Within PW91, HfNiSi in F-43m (at 8 GPa) is found to have a calculated min. direct gap of 1.114 eV.

Ti4PdPt3Sn4 in P-43m was studied in GGA-PBEsol, where its average volume per atom equals 19.4 Å³ per atom.

Experiment gives ZrGeO4 (I41/a) a highest zone-centre phonon of 802 cm⁻¹ (powder, Raman spectroscopy). ZrGeO4 in C2/m was studied in GGA-PBEsol (remark: without LO-TO splitting), where its top zone-centre optical mode equals 898 cm^-1.

SnSiSe4 in C2 was studied in RPBE, where its me* equals 0.43 m0.

Within rev-vdW-DF2, In6P2As3Sb in P3m1 (ε_biax = +2% in the (0001) plane) is found to have a density of states within about 0.4 eV of the Fermi energy of 0.477 states/eV per atom.

Within GGA-PBE, LuScTa2Se8 in Cm (ε_biax = +3% in the (010) plane) is found to have an average volume per atom of 28.8 Å³ per atom.

Within GGA-PBE, AgMnO2 in P63/mmc is found to have a total magnetic moment per atom of 1.00 Bohr magnetons per atom.

ordered Sn0.125Ge0.875 in P3m1 (ε_biax = -1.5% in the (0001) plane) was studied in GFN1-xTB (tight binding), where its E(ε) − E(0) equals 4.334 meV atom⁻¹ and its average in-plane stress (σxx + σyy)/2 (tensile > 0) equals -1.872 GPa.

Ti2Ni in I4/mcm was studied in r²SCAN, where its mass density equals 5.810 g cm⁻³, its mean nearest-neighbor separation equals 2.527 angstrom, its lattice constant a equals 6.001 angstrom, its length of lattice vector c equals 4.902 angstrom and its average of the 15 shortest interatomic distances from the Ti site equals 2.931 angstrom.

Within GGA-PBE, a sheet of MoSSe is found to have a calculated Eg of 1.71 eV.

Within PBE+U, K4MoPtF12 in R-3m is found to have a total magnetic moment per atom of 0.11 Bohr magnetons per atom.

Within GGA-PBE, HfTiV2O8 in Imm2 is found to have a density of states within about 0.4 eV of the Fermi energy of 0.313 states/eV per atom, a spin polarisation near the Fermi level of 95.01 % and a largest on-site spin moment of 1.153 μB.

In4Ga2P5As in Pm (ε_biax = +1% in the (100) plane) was studied in GGA-PBE, where its E(ε) − E(0) equals 1.376 meV atom⁻¹ and its average in-plane stress (σxx + σyy)/2 (tensile > 0) equals 0.905 GPa.

Within GGA-PBEsol, NaNbS3 in R3c is found to have a lowest zone-center optical phonon frequency (negative if imaginary) of 10.64 cm^-1.

Nb7Co6 in R-3m was studied in GGA-PBE, where its density of states within about 0.4 eV of the Fermi energy equals 1.111 states/eV per atom.

Within GGA-PBEsol, SrAl2ZrO6 in P4/mmm is found to have a mh* (harmonic average over directions) of 0.770 m0.

In experiments on La2O2S (P-3m1), the volume is 19.70 Å³/atom (diffraction). hexagonal La2O2S was studied in MACE-MPA-0 (machine-learned potential), where its average volume per atom equals 19.9 Å³ per atom.

Within GGA-PBEsol, MgTi11Si8 in P4/m (ε_biax = -0.8% in the (001) plane) is found to have a density of states within about 0.4 eV of the Fermi energy of 0.752 states/eV per atom.

Within PBE+U, K6V6NiO14 in R-3 is found to have a lattice constant a of 8.198 angstrom and a length of lattice vector c of 18.29 angstrom.

Within SevenNet-0+D3(BJ) (machine-learned potential), Sn2HfGeSi2N8 in Cm (uniaxial [001] strain of +0.8%) is found to have an E(ε) − E(0) of 0.605 meV atom⁻¹ and a σ_uniaxial (tensile > 0) of 2.187 GPa.

ScYN2 in P4/mmm (constrained to the ScInN2 lattice) was studied in GGA-PBE, where its mean nearest-neighbor separation equals 2.302 angstrom and its average of the 6 shortest interatomic distances from the Y site equals 2.311 angstrom.

Within WC, TiSnSi2O8 in P3 (at 3 GPa) is found to have a calculated Eg of 3.68 eV.

Cu2CaSnSe4 in I-42m was studied in MACE-MPA-0 (machine-learned potential), where its elastic constant C44 equals 9.26 GPa, its Poisson's ratio (Hill) equals 0.407, its longitudinal acoustic velocity (polycrystalline average) equals 3.537 km/s, its polycrystalline transverse sound velocity equals 1.401 km/s and its θD from the mean sound velocity equals 158.6 K.

In experiments on W (Im-3m), the C44 is 160 GPa (bcc), the Poisson's ratio is 0.28 (bcc), the longitudinal speed of sound is 5320 m/s (bcc), the transverse speed of sound is 2.86 km/s (298 K) and the Debye temperature is 400 K (compiled low-temperature limit). W in Im-3m was studied in LDA, where its elastic constant C44 equals 145.9 GPa, its Poisson's ratio (Hill) equals 0.301, its longitudinal acoustic velocity (polycrystalline average) equals 5.293 km/s, its polycrystalline transverse sound velocity equals 2.822 km/s and its θD from the mean sound velocity equals 377.3 K.

CdZnSnO4 in Pmc21 (at 4 GPa) was studied in GGA-PBE, where its distance from Cd to its farthest first-shell neighbor equals 2.673 angstrom and its change in cell volume equals -10.46 %.

YInZr2N4 in Cmmm was studied in PET-OMat-S (machine-learned potential), where its average volume per atom equals 12.9 Å³ per atom.

InAl2Sb3 in Cm (Cm configuration, 44% heteroatomic pairs) was studied in MACE-MPA-0 (machine-learned potential), where its average volume per atom equals 31.8 Å³ per atom.

Nb2Ta3Ru3 in R-3m (at 6 GPa) was studied in GGA-PBE, where its change in cell volume equals -2.722 %.

Measurements on unstrained CdSe (P63mc) find a volume of 28.05 Å³/atom (diffraction). cadmoselite (CdSe) (ε_biax = +0.8% in the (0001) plane) was studied in GGA-PBEsol, where its average volume per atom equals 28.5 Å³ per atom.

When Lu2O3 (cubic, Ia-3) is measured, the band gap is 5.8 eV. Within GW (G0W0 from PBE), Lu2O3 in P-3m1 (remark: doubtful: differences from other cells or methods may come from unequal k-meshes, smearings or other settings) is found to have a calculated min. direct gap of 4.243 eV.

Co2RhNiP2 in P-62m (uniaxial [0001] strain of +1%) was studied in r²SCAN (remark: doubtful), where its density of states within about 0.4 eV of the Fermi energy equals 0.596 states/eV per atom and its spin polarisation near the Fermi level equals -58.45 %.

K3NaCr2O8 in P-3m1 (+3% uniaxial strain along [0001]) was studied in r²SCAN (remark: doubtful), where its mh* (harmonic average over directions) equals 3.792 m0.